{"formula": "Sb₂STe₂", "sg": "No. 8", "xc": "HSE06@PBE", "calculated Eg (direct) [eV]": 0.570}
{"formula": "In2GaAlN4", "sg": "Cm", "case": "+2% uniaxial strain along [100], other dimensions held", "xc": "BLYP+D3(BJ)", "calculated Eg (direct) [eV]": 0.773}
{"formula": "Rb2PtH4", "sg": "I4/mmm", "xc": "HSE06", "calculated Eg (direct) [eV]": 3.769}
{"formula": "Al3GaP4", "sg": "Cm", "case": "+3.6% uniaxial strain along [010]", "xc": "PBE", "calculated Eg (direct) [eV]": 1.463}
{"formula": "PbMgSSe", "sg": "No. 160", "xc": "AM05", "calculated Eg (direct) [eV]": 2.144}
{"formula": "MgCdAsCl", "sg": "P3m1", "xc": "HSE06", "calculated Eg (direct) [eV]": 0.355}
{"formula": "ScAlO3", "sg": "Cm", "case": "-3.6% uniaxial strain along [001]", "xc": "PBEsol", "calculated Eg (direct) [eV]": 4.208}
{"formula": "cubic diamond (C)", "case": "P = 2 GPa", "xc": "r²SCAN", "calculated Eg (direct) [eV]": 5.860, "lab value": "C (Fd-3m) at ambient pressure: smallest direct gap 7.3 eV (ultraviolet reflectance with Kramers-Kronig analysis)"}